Within GGA-PBEsol, Li3SbSSe3 (R3m) (remark: without LO-TO splitting) is found to have a highest-frequency Γ mode without LO–TO splitting of 408 cm^-1.

PdPt<sub>2</sub>AgO<sub>6</sub> (Cmmm) ((001) biaxial strain, ε = +1.6%) was studied in r²SCAN, where its calculated band gap equals 0.00 eV.

Within GGA-PBEsol, Fe9Al2Pt (P-3m1) (on the lattice of Fe9Al2In) is found to have a transverse wave speed c<sub>T</sub> in a polycrystalline solid of 2.484 km/s and a Debye characteristic temperature from elastic data of 361.2 K.

YMnFeSi<sub>2</sub> (F222) (I-4m2-ordered) was studied in GGA-PBEsol, where its volume per atom equals 14.9 A^3/atom.

tricalcium tungstate (P2<sub>1</sub>/c) (under uniaxial strain of +2.4% in the [100] direction) was studied in r²SCAN, where its d<sub>max</sub> from W to its first coordination shell equals 1.943 Å and its mean transverse strain ε<sub>trans</sub> equals -0.659 %.

RbCuMnTe<sub>2</sub> (I-4m2) (under uniaxial strain of -1.2% in the [001] direction) was studied in LDA, where its largest local magnetic moment (spin contribution) equals 4.005 μB.

Within LAK, In2ZrI6 (R-3) (remark: doubtful) is found to have a directionally averaged hole effective mass (harmonic mean) of 0.724 m0.

Within r²SCAN, Rh<sub>5</sub>Ge (C2/m) ((001) biaxial strain, ε = +1.5%) is found to have a volume per atom of 14.1 A^3/atom.

C<sub>18</sub>H<sub>14</sub>O<sub>2</sub>S<sub>2</sub> (P-1) was studied in r2SCAN+D3(BJ), where its b equals 9.832 Å, its lattice parameter c equals 10.66 Å, its ρ<sub>calc</sub> equals 1.476 g cm⁻³, its mean nearest-neighbor separation equals 1.166 Å, its minimum distance from H to its nearest neighbors equals 1.082 Å and its d<sub>max</sub> from H to its first coordination shell equals 1.112 Å.

Within MN12-SX, Zn<sub>4</sub>GeSb<sub>3</sub> (Pm-3m) (lattice parameters set to Au<sub>4</sub>GeSb<sub>3</sub> values) is found to have a calculated band gap of 0.00 eV.

δ-tungsten mononitride (P-6m2) (under uniaxial strain of +1.5% in the [0001] direction) was studied in r2SCAN-L, where its volume per atom equals 10.4 A^3/atom. As measured, unstrained WN (P-6m2) has a volume of 10.23 Å³/atom (diffraction).

Within GGA-PBEsol, K<sub>2</sub>LiAs (Cmcm) is found to have a directionally averaged hole effective mass (harmonic mean) of 2.109 m0, a G<sub>H</sub> of 9.76 GPa, a VRH Young's modulus of 24.74 GPa, a Poisson's ratio (Voigt–Reuss–Hill average) of 0.268 and a polycrystalline longitudinal sound velocity of 3.712 km/s.

Nb<sub>3</sub>VAs<sub>4</sub>Te<sub>4</sub> (C2) (at 4 gigapascals) was studied in GGA-PBEsol, where its net spin moment equals 0.00 μB/atom.

Within HSE12s, In<sub>2</sub>AgSb (Amm2) is found to have a calculated band gap of 0.00 eV.

Within r2SCAN+D4, C<sub>4</sub>O<sub>2</sub>Se<sub>4</sub> (P2<sub>1</sub>/c) ((010) biaxial strain, ε = +0.75%) is found to have a calculated smallest valence-to-conduction band gap at the same k-point of 2.760 eV.

Within WC, Cu2CdGeSe4 (I-4) (on the lattice of Cu2ZnGeSe4) is found to have a calculated smallest valence-to-conduction band gap at the same k-point of 0.157 eV. When unstrained Cu2CdGeSe4 (α, stannite type, I-42m) is measured, the band gap is 1.29 eV.

Within optPBE-vdW, Lu<sub>2</sub>In<sub>2</sub>SeS<sub>5</sub> (Cm) is found to have an electron effective mass of 0.19 m0.

Within r2SCAN+D3(BJ), CH4N2Se (P-421m) (+3% biaxial strain in the (001) plane) (remark: doubtful) is found to have a directionally averaged hole effective mass (harmonic mean) of 2.360 m0.

Rh5InAl4 (P4/mmm) was studied in r2SCAN+SOC, where its calculated band gap equals 0.00 eV.

LaAuSb (P63/mmc) was studied in r²SCAN, where its volume per atom equals 27.1 A^3/atom. Experimentally, it has a volume of 26.13 Å³/atom (295 K, diffraction).

Within r²SCAN, Pd<sub>6</sub>Si (P4/mmm) (remark: without LO-TO splitting) is found to have a highest-frequency Γ mode without LO–TO splitting of 363 cm^-1.

Within r²SCAN, lead diselenide (Pbcn) is found to have a volume per atom of 31.2 A^3/atom.

manganese aluminum (P4/mmm) was studied in GGA-PBEsol, where its net spin moment equals 1.13 μB/atom.

Ga<sub>4</sub>Al<sub>2</sub>PSb<sub>5</sub> (R3) (-4.5% biaxial strain parallel to (10-10), zero out-of-plane strain) was studied in HSE, where its calculated smallest valence-to-conduction band gap at the same k-point equals 0.678 eV, its ΔE vs. the undeformed cell equals 56.00 meV per atom and its average in-plane stress (tensile positive) equals -7.739 GPa.